Compound	Space group	Case	Theory	Remark	Result	observed
CsNaY3(O2)F9	Ama2	-	r2SCAN+rVV10	-	ΔHf -3.8 eV atom⁻¹	-
HfTi4Ta4W	P4/m	-	r²SCAN	-	average volume per atom 18 Å3/atom	-
PbS	Cmcm	temperature: 300, bands: hse06, doping: 19	Boltzmann transport at a constant relaxation time (r2SCAN's bands fitted to HSE06's, with spin-orbit coupling)	-	Seebeck coefficient at 300 K and an electron concentration of 10¹⁹ cm⁻³ in the constant relaxation time approximation -248 μV K⁻¹; transport effective mass at an electron density of 10¹⁹ cm⁻³ and 300 K 0.24 m_0; Nv*K* for 10¹⁹ electrons/cm³ at T = 300 K 4.5; maximum n-type power factor at 300 K (τ = 10 fs) 18.6 μW/(cm K²); doping-optimised n-type power factor along the most favourable axis at 300 K for a 10 fs scattering time 62.0 μW/(cm K²); n-type power factor anisotropy at 300 K (best-axis peak over worst-axis value at the same doping) 10.8	-
Li2BaGa2O2N2	P42/m	-	LDA	-	compression modulus 115 GPa	-
LaBi6Se2	P-3m1	-	r2SCAN, intrinsic part, bands filled at 300 K	-	collinear spin Hall conductivity from r2SCAN with spins parallel to the spin current 128 ħ/e S/cm; spin-Hall conductivity (SHC) at the r²SCAN level 230 ħ/e S/cm	-
Cd2AuGaTe4	I-42m	-	HSE	-	calculated Eg (direct) 0.87 eV	-
NaPbLaTe3	Imm2	temperature: 600, bands: hse06, carriers: holes, doping: 19	r2SCAN's bands fitted to HSE06's (with spin-orbit coupling)	-	energy gap Eg of the band structure used, at the HSE06+SOC level 1.62 eV	-
SrTi3O7	P21/m	-	HSE	-	average volume per atom 12 Å3/atom	-
Bi2SeS2	R-3m	-	r2SCAN+rVV10	-	compression modulus 35 GPa	-
rock salt InP	-	-	G0W0 from r2SCAN	-	G0W0 electron lifetime at 2 eV 9.1 fs; single-shot GW inelastic MFP of excited electrons at 2 eV 12.3 nm; single-shot GW inelastic MFP of excited electrons at 5 eV 3.9 nm; hot-hole lifetime at 2 eV (G0W0) 3.5 fs; G0W0 hole inelastic mean free path at 2 eV 3.5 nm	-
HfTe5	Cmcm	temperature: 300	Boltzmann equation in r2SCAN+rVV10	without scattering by electrons	directionally averaged lattice thermal conductivity κL at 300 K from the r2SCAN phonon BTE 2.24 W/(m K); worst-direction phonon thermal conductivity kph at 300 K (Boltzmann transport, r2SCAN) 0.71 W/(m K); κL,max/κL,min (r2SCAN+vdW, 300 K) 5.8	thermal conductivity 0.41 W/(m K) (single crystal, along b, 295 K, time-domain thermoreflectance)
CsRbCdSnTe4	Fdd2	-	HSE	-	calculated Eg (direct) 1.61 eV; calculated Eg^SOC 1.40 eV	-